First-principles data

formula; symmetry; system; measured; method; result
trigonal Hf3NbFe8; #156; -; -; GGA-PBE; magnetic moment 1.0 μB/atom
rhombohedral thallium bismuth disulfide; #166; -2.4% [11-20] uniaxial strain; unstrained TlBiS2 (R-3m): a = 4.104, c = 21.93 Å (X-ray diffraction); GGA-PBEsol; "lattice parameter along the a axis 4.079 Å; c-axis lattice parameter 21.92 Å; mass per unit volume 7.649 g/cm3; average distance from each atom to its closest neighbor 2.894 Å; distance from bismuth to the closest atom in its first coordination shell 2.818 Å; largest Bi–ligand distance in the first coordination shell 2.832 Å"
orthorhombic BaPbZr2O6; #63; -; -; GGA-PBE; average electron effective mass 0.66 m_0
orthorhombic Ag2CdTl; #25; -; -; GGA-PBEsol; "average DOS within approximately ±0.2 eV of the Fermi level 0.306 states/eV per atom; mean Fermi velocity ⟨vF⟩ 10.00 10⁵ m/s"